{"compound": "SnAg2BeTe4", "space_group": "#121", "system": "+2.25% shear strain between [100] and [001]", "method": "DFT (PBEsol)", "remark": "without LO-TO splitting", "highest zone-center phonon [cm⁻¹]": 462}
{"compound": "ordered CdS0.8Se0.2", "space_group": "#160", "system": "at 8 GPa", "method": "HSE06 hybrid DFT", "remark": "without LO-TO splitting", "highest zone-center phonon [cm⁻¹]": 339}
{"compound": "rock-salt HgS", "space_group": "Fm-3m", "method": "DFT (PBEsol)", "remark": "without LO-TO splitting", "highest zone-center phonon [cm⁻¹]": 145, "expt.": "HgS (P3121): highest zone-centre phonon = 342 cm⁻¹ (Raman and infrared spectroscopy)"}
{"compound": "AcNaSbH", "space_group": "#187", "system": "-1% uniaxial strain along [0001]", "method": "r2SCAN meta-GGA", "remark": "without LO-TO splitting", "highest zone-center phonon [cm⁻¹]": 875}
{"compound": "In2AuPd", "space_group": "#225", "method": "DFT (PBEsol)", "remark": "without LO-TO splitting", "highest zone-center phonon [cm⁻¹]": 129}
{"compound": "ordered Rb0.5Na0.5SbS2", "space_group": "#5", "method": "SG4", "remark": "without LO-TO splitting", "highest zone-center phonon [cm⁻¹]": 330}
{"compound": "krypton (Kr)", "space_group": "#223", "system": "at 3 GPa", "method": "optPBE-vdW", "remark": "without LO-TO splitting", "highest zone-center phonon [cm⁻¹]": 147}
{"compound": "ordered Zr0.5Ti0.5PtSi", "space_group": "#115", "system": "-4.5% biaxial strain in the (001) plane, other dimensions held", "method": "r2SCAN meta-GGA", "remark": "without LO-TO splitting", "highest zone-center phonon [cm⁻¹]": 389}
{"compound": "AlMoV4", "space_group": "#123", "method": "DFT (PBEsol)", "remark": "without LO-TO splitting", "highest zone-center phonon [cm⁻¹]": 349}
{"compound": "Nb3Se2Te4", "space_group": "#156", "method": "rVV10", "remark": "without LO-TO splitting", "highest zone-center phonon [cm⁻¹]": 258}
{"compound": "lead metatantalate (PbTa2O6)", "space_group": "#123", "system": "+1.5% uniaxial strain along [001]", "method": "r2SCAN meta-GGA", "remark": "without LO-TO splitting", "highest zone-center phonon [cm⁻¹]": 849}
{"compound": "SnHgCuAuS4", "space_group": "#82", "method": "WC", "remark": "without LO-TO splitting", "highest zone-center phonon [cm⁻¹]": 324}